First-principles data

We ran revTPSS on the Nb-V-Fe compound Nb2V3Fe [R-3m] (+1.6% biaxial strain in the (0001) plane) and found that its density of states N(E) averaged over approximately E_F ± 0.2 eV is 0.906 states/eV per atom. We ran PET-OMat-S (machine-learned potential) on Ir3Fe [Cmcm] (+2% biaxial strain in the (001) plane) and found that its volume is 14.2 Å^3/atom. We ran HSE06+D3(BJ) on 2H-NbSe2 and found that its volume is 20.6 Å^3/atom. As measured, it has a volume of 21.44 Å³/atom (diffraction). When CrN (chromium nitride) [I4/mmm] is calculated with PET-OMat-S (machine-learned potential), the volume is 8.8 Å^3/atom. In experiments on CrN (Fm-3m), the volume is 8.92 Å³/atom (diffraction). We ran HSE06+D3(BJ) on WMo2NbSe8 (tungsten molybdenum niobium selenide) [P3m1] and found that its volume is 19.2 Å^3/atom. When Y4Au2InGa [R-3m] is calculated with DFT (PBEsol), the calculated VBM–CBM gap is 0.00 eV. We ran PET-OMAD-S (machine-learned potential) on Cd3Sn3Se4Te2 [C2/m] (remark: without LO-TO splitting) and found that its top zone-centre optical mode is 142 1/cm. When the Mo-Fe-Au compound MoFe4Au [F-43m] (+1% biaxial strain in the (001) plane) is calculated with r2SCAN meta-GGA (remark: doubtful), the density of states N(E) averaged over approximately E_F ± 0.2 eV is 0.741 states/eV per atom, the electron spin polarization in an energy window around E_F is -26.12 %, the maximum spin magnetic moment on a single atom is 2.574 μB, the strain energy is 1.878 meV atom⁻¹ and the average of the two in-plane principal stresses (tension taken as positive) is 2.443 GPa. We ran r2SCAN meta-GGA on MgCd3Hf4Bi4 [Amm2] and found that its volume is 24.7 Å^3/atom. When Sn2PtS6 (tin platinum sulfide) [P-3m1] is calculated with DFT-LDA, the electron effective mass is 0.43 m_0. When PH4Br [P4/nmm] is calculated with rev-vdW-DF2, the calculated VBM–CBM gap is 4.01 eV. When the Li-V-Os-Sn compound LiVOsSn [F-43m] is calculated with MS0, the volume is 14.5 Å^3/atom. We ran r2SCAN meta-GGA on HgSn3TeSe3 [Amm2] and found that its calculated VBM–CBM gap is 0.00 eV. We ran DFT (PBEsol) on L12 HfPt3 [Pm-3m] and found that its density of states N(E) averaged over approximately E_F ± 0.2 eV is 0.064 states/eV per atom, its VRH shear modulus G is 126.9 GPa, its aggregate Young's modulus Y (VRH) is 327.8 GPa, its elastic stiffness constant C11 is 398.8 GPa, its elastic stiffness constant C12 is 194.1 GPa and its elastic stiffness constant C44 is 146.5 GPa. We ran HSE06 hybrid DFT on MoSe2 [P-6m2] (at 2 GPa) and found that its electron effective mass is 0.53 m_0. In experiments on MoSe2 (1H monolayer, P63/mmc), the electron mass is 0.8 m_e (monolayer, temperature dependence of Shubnikov-de Haas oscillation amplitude). We ran DFT (PBEsol) on B2Al5As4Sb3 [R3m] and found that its calculated VBM–CBM gap is 0.00 eV. We ran r2SCAN meta-GGA on Pb2SeTe [Fd-3m] and found that its energy per atom referenced to the P4/mmm atomic arrangement is -27.46 meV atom⁻¹. When CsUAuTe3 (cesium uranium gold telluride) [Cmcm] (+2.4% biaxial strain in the (010) plane) is calculated with SevenNet-0 (machine-learned potential), the strain energy is 4.484 meV atom⁻¹ and the average of the two in-plane principal stresses (tension taken as positive) is 0.775 GPa. We ran SevenNet-0 (machine-learned potential) on Zr2CoSi2 [C2/m] (+1.5% uniaxial strain along [001]) and found that its volume is 16.2 Å^3/atom. We ran r2SCAN meta-GGA on the V-Ru-Fe compound V5Ru2Fe [I4/mmm] (+1% uniaxial strain along [001]) and found that its mean transverse strain ε_trans is -0.261 %. We ran r2SCAN meta-GGA on Ca3SiO [Imma] (+1% uniaxial strain along [010], other dimensions held) and found that its calculated VBM–CBM gap is 0.30 eV. Experiment gives unstrained Ca3SiO (Imma) a band gap of 0.87 eV (powder, diffuse reflectance). We ran rVV10 on TiWMoSe6 (titanium tungsten molybdenum selenide) [P3m1] and found that its lowest Γ-point phonon frequency excluding acoustic modes (imaginary reported as negative) is 19.13 1/cm. When the La-Fe-Ga compound LaFeGa5 [P4/mmm] is calculated with PBEsol+SOC (remark: not the ground state; doubtful), the density of states N(E) averaged over approximately E_F ± 0.2 eV is 0.487 states/eV per atom. We ran BEEF-vdW on the Al-Ni compound AlNi7 [P2/m] and found that its calculated VBM–CBM gap is 0.00 eV.